Formula	Symmetry	Method	Result	lab value
Mg2Si	Fm-3m	HSE06	calculated minimum direct energy gap 2.54 eV; volumetric mass density 2.00 g/cm^3	smallest direct gap = 2.17 eV (roughly, at 77 K, by reflectivity), density = 2 g/cm³ (antifluorite)
OsBaNaH7	No. 20	r2SCAN	calculated minimum direct energy gap 3.12 eV	-
2H-SnS2	No. 164	r2SCAN	calculated minimum direct energy gap 2.20 eV	smallest direct gap = 2.88 eV (CdI2 type (C6), direct transition, optical absorption)
Sn2SeS	No. 31	HSE06+D3	calculated minimum direct energy gap 1.03 eV; volumetric mass density 6.01 g/cm^3; ΔE vs. competing phases 6 meV/atom	-